First-principles data

Task: estimate the r2SCAN+D3(BJ)-ATM result for monoclinic Ba2CdB2O6 (space group C2/m).
Answer: V/N 13.5 Å^3/atom

Task: estimate the r2SCAN meta-GGA result for tetragonal Ga3Al2N2P3 (space group I-4m2).
Answer: lowest optical-branch frequency at the BZ center (negative for an imaginary mode) 89.46 cm-1, lattice thermal conductivity (κ_xx + κ_yy + κ_zz)/3 at 300 K 27.99 W/(m·K), 300 K lattice thermal conductivity (LTC) transverse to the c axis 32.32 W/(m·K) and average lattice thermal conductivity of the isotopically pure crystal at 300 K 28.70 W/(m·K)

Task: estimate the DFT (PBEsol) result for tetragonal Mg3RhCu2 (space group P4/mmm).
Answer: room-temperature resistivity 7.0 micro-ohm cm

Q: What does r2SCAN meta-GGA give for rhombohedral Ag2CaSnCl6 (space group R3)?
A: The static k value is 13.9.

Q: What does PET-OMAD-S+D3(BJ) (machine-learned potential) give for rhombohedral In3Ga2Al2As7 (space group R3m)?
A: The G_VRH is 29.15 GPa, the modulus of elasticity (Hill average) is 75.95 GPa, the elastic stiffness coefficient c11 is 108.5 GPa, the elastic stiffness coefficient c12 is 43.99 GPa, the elastic stiffness coefficient c13 is 37.30 GPa and the elastic stiffness coefficient c33 is 123.8 GPa.

Task: estimate the r2SCAN meta-GGA result for ReRhCoSi (space group F-43m).
Answer: net spin moment 1.13 μ_B/atom

Q: What does GW (G0W0@r2SCAN) give for Ba2H3Br (space group P-3m1)?
A: The computed band gap is 3.99 eV.

Task: estimate the DD-RSH-CAM result for tetragonal ordered In0.25Al0.75P (space group I-42m).
Answer: computed band gap 2.43 eV

Task: estimate the r2SCAN meta-GGA result for rhombohedral ordered Mg0.5Hg0.5S (space group R-3m) (-0.5% (0001) biaxial strain).
Answer: lowest optical-branch frequency at the BZ center (negative for an imaginary mode) 83.68 cm-1, ε_∞ (isotropic average) 5.403, directionally averaged long-wavelength refractive index 2.324 and birefringence n_∥ − n_⊥ relative to the optic axis 0.826

Q: What does optB86b-vdW give for BiSb3S4Te2 (space group Pm)?
A: The average electron effective mass is 0.17 m_0.

Q: What does HSE06 hybrid DFT give for orthorhombic MgNiTh2N4 (space group Pmm2) (sheared by +1.5% between the [001] and [100] axes)?
A: The energy difference ΔE with respect to the unstrained lattice is 0.191 meV/atom and the shear stress is 0.271 GPa.

Task: estimate the DFT (PBEsol) result for bcc indium metal.
Answer: average DOS within approximately ±0.4 eV of the Fermi level 0.456 states/eV per atom, Drude ħω_p (rms average over x, y and z) 10.66 eV and mean ρ_0 × λ over crystal directions 6.861 10⁻¹⁶ Ω m²
In experiments on In (I4/mmm), the plasma energy is 10.9 eV (unrestricted Drude plus two-Lorentz fit).

Q: What does r2SCAN meta-GGA give for cubic BaCaScNbO6 (space group F-43m)?
A: The computed band gap is 3.25 eV.

Task: estimate the PET-OMat-S (machine-learned potential) result for tetragonal Rb2RuClBr5 (space group I4mm).
Answer: elastic stiffness coefficient c44 6.64 GPa, Poisson's ratio from the Hill-averaged bulk and shear moduli 0.272, isotropic aggregate V_P 2.053 km s⁻¹, v_t (polycrystal) 1.149 km s⁻¹ and θ_D from the mean sound velocity 118.2 K

Q: What does r2SCAN meta-GGA give for orthorhombic ordered InP0.2As0.4Sb0.4 (space group Imm2) (sheared by +3.6% between the [100] and [001] axes) (remark: without LO-TO splitting)?
A: The ω_max(Γ) is 307 cm-1.

Task: estimate the HSE12s result for tetragonal CdTiTa (space group P4/nmm).
Answer: computed band gap 0.00 eV